DFT results

ilmenite CdSnO$_{3}$ (R$\bar{3}$) was studied in vdW-DF, where its mean atomic volume equals 14.3 Å³/atom.
Within BEEF-vdW, ReWSe3Te (P3m1) is found to have a mean atomic volume of 23.0 Å³/atom.
Within r2SCAN, InNbO4 (Pnc2) is found to have a mean atomic volume of 12.2 Å³/atom. Experimentally, InNbO4 (P2/c) has a volume of 11.96 Å³/atom (diffraction).
cubic NiSi$_{2}$ (Fm$\bar{3}$m) was studied in GFN1-xTB (tight binding), where its mean atomic volume equals 15.0 Å³/atom. Measurements on it find a volume of 13.17 Å³/atom (diffraction).
InGa2P3 (Cmc21) (-2.4% biaxial strain in the (100) plane) was studied in r2SCAN, where its mean atomic volume equals 21.3 Å³/atom.
monoclinic In$_{5}$GaTe$_{4}$ (C2/m) was studied in r2SCAN, where its mean atomic volume equals 30.0 Å³/atom.
Within vdW-DF2, trigonal In$_{2}$Ga$_{2}$PAs$_{3}$ (P3m1) (+3.6% uniaxial strain along [0001]) is found to have a mean atomic volume of 29.5 Å³/atom.
tetragonal Ag$_{2}$SbAlTe$_{4}$ (I$\bar{4}$) was studied in PBEsol+D3(BJ), where its mean atomic volume equals 31.8 Å³/atom.
Within PBEsol, MgZnSe2 (R-3m) (-2% biaxial strain in the (0001) plane) is found to have a mean atomic volume of 18.8 Å³/atom.
BaLuO6Br (P312) (at 3 GPa) was studied in PBEsol+D3, where its mean atomic volume equals 15.0 Å³/atom.
GdNbO4 (P2/c) was studied in r2SCAN, where its mean atomic volume equals 12.6 Å³/atom.
Within r2SCAN+SOC, tetragonal LaPtGe$_{2}$Al (I4mm) is found to have a mean atomic volume of 20.1 Å³/atom.
Within BLYP, Zr3CN2 (Cm) is found to have a mean atomic volume of 13.3 Å³/atom.
Within PBEsol+D3(BJ), Mg2Al2Se3Te2 (P-3m1) is found to have a mean atomic volume of 25.1 Å³/atom.
tetragonal Hf$_{2}$Ru (P4/mmm) was studied in MACE-MPA-0 (machine-learned potential), where its mean atomic volume equals 18.6 Å³/atom.
hexagonal InAs (P6$_{3}$/mmc) was studied in PET-OMAD-S (machine-learned potential), where its mean atomic volume equals 23.0 Å³/atom. Measurements on InAs (F-43m) find a volume of 27.79 Å³/atom (diffraction).
Within HSEsol, monoclinic SrPbCdO$_{2}$Br$_{2}$ (Cm) is found to have a mean atomic volume of 22.4 Å³/atom.
NiAs-type PtSn (P63/mmc) (-1.5% biaxial strain in the (0001) plane) was studied in PET-OMat-S (machine-learned potential), where its mean atomic volume equals 20.4 Å³/atom. Experimentally, unstrained PtSn (P63/mmc) has a volume of 19.78 Å³/atom (diffraction).
cubic MnHfF$_{6}$ (Fm$\bar{3}$m) was studied in TPSS, where its mean atomic volume equals 17.4 Å³/atom.
Within PBEsol, monoclinic PdCu$_{2}$ (C2/m) (+1.2% uniaxial strain along [100]) is found to have a mean atomic volume of 12.5 Å³/atom.
Within SCAN+rVV10, rhombohedral HfGe$_{4}$SiN$_{8}$ (R3m) is found to have a mean atomic volume of 10.2 Å³/atom.
HfZrPtS6 (P3m1) was studied in LDA, where its mean atomic volume equals 19.4 Å³/atom.
B2 CoFe (Pm-3m) (-1.2% biaxial strain in the (110) plane) was studied in PBEsol, where its mean atomic volume equals 10.8 Å³/atom. Experiment gives unstrained CoFe (Pm-3m) a volume of 11.66 Å³/atom (diffraction).
Within LDA, monoclinic Ba$_{2}$CaWO$_{6}$ (C2/m) (-1% uniaxial strain along [001]) is found to have a mean atomic volume of 14.1 Å³/atom. Measurements on unstrained Ba2CaWO6 (I4/m) find a volume of 14.76 Å³/atom (diffraction).
Within r2SCAN, monoclinic Ba$_{4}$Zn$_{2}$BiAsSb$_{2}$ (Pm) is found to have a mean atomic volume of 35.1 Å³/atom.
Within r2SCAN+rVV10, hexagonal LaPtSn (P$\bar{6}$m2) (-3.6% biaxial strain in the (11-20) plane) is found to have a mean atomic volume of 23.8 Å³/atom. As measured, unstrained LaPtSn (Pnma) has a volume of 23.63 Å³/atom (diffraction).
Within r2SCAN+D3(BJ), orthorhombic GeSe$_{2}$ (C222) is found to have a mean atomic volume of 26.1 Å³/atom.
AcSBr (P4/nmm) (+2.4% uniaxial strain along [001]) was studied in PBEsol, where its mean atomic volume equals 31.1 Å³/atom.
Within LAK, V2CP MAX phase (P63/mmc) is found to have a mean atomic volume of 11.3 Å³/atom.
MgCd2WO6 (R3) was studied in r2SCAN, where its mean atomic volume equals 11.6 Å³/atom.
Within LDA, hexagonal LaZnSi (P$\bar{6}$m2) (+1% biaxial strain in the (0001) plane) is found to have a mean atomic volume of 21.7 Å³/atom.
Within PBEsol, Ba3Sr5Si16 (Pm) is found to have a mean atomic volume of 26.0 Å³/atom.